Simulation summary

| formula | space group | case | method | result | lab value |
|---|---|---|---|---|---|
| Bi2YScO6 | P3m1 | - | r²SCAN | formation energy -2.47 eV/atom | - |
| CsPbClBr2 | P4/mmm, #123 | -3% [100] uniaxial strain | PBE | CBM effective mass 0.23 m₀ | - |
| Hg2Zn3S4Se | R3m, #160 | - | PET-OMAD-S (machine-learned potential) | atomic volume 22.2 Å3/atom | - |
| lithium niobite (LiNbO2) | - | +1% (0001) biaxial strain | PBEsol | atomic volume 9.6 Å3/atom | unstrained LiNbO2 (P63/mmc): volume 9.66 Å³/atom (diffraction) |